Simulation summary

C4H12F4O2Te2Pb2 [P-1], at 4.5 GPa | r²SCAN+rVV10 | directionally averaged hole effective mass (harmonic mean) 1.672 m₀
rhombohedral Mn2Fe3GaS8 [R-3m] | MACE-MPA-0 (machine-learned potential) | volume 17 Å³ per atom
tetragonal YbCo2Ga2 [I4/mmm], (001) plane strained biaxially by -1% | HSE06 | calculated band gap 0.0 eV
rhombohedral Ge7Si4C3 [R3m], (0001) plane strained biaxially by +2.4% | PBEsol | volume 18 Å³ per atom
monoclinic MgBeZn4S6 [Cm], uniaxial strain ε = -1% along [100] | GW (G0W0@HSE06) | calculated band gap 4.5 eV
orthorhombic CF3I [Cmce], at 0.5 GPa | rVV10 (remark: without LO-TO splitting) | top zone-centre optical mode 1089 cm-1
monoclinic TaNbN2 [Cm], at 12 GPa | MACE-MPA-0 (machine-learned potential) | volume 12 Å³ per atom
triclinic C12H7NO3 [P-1] | rVV10 | volume 10 Å³ per atom; vs measured: volume = 10.20 Å³/atom (293 K, diffraction)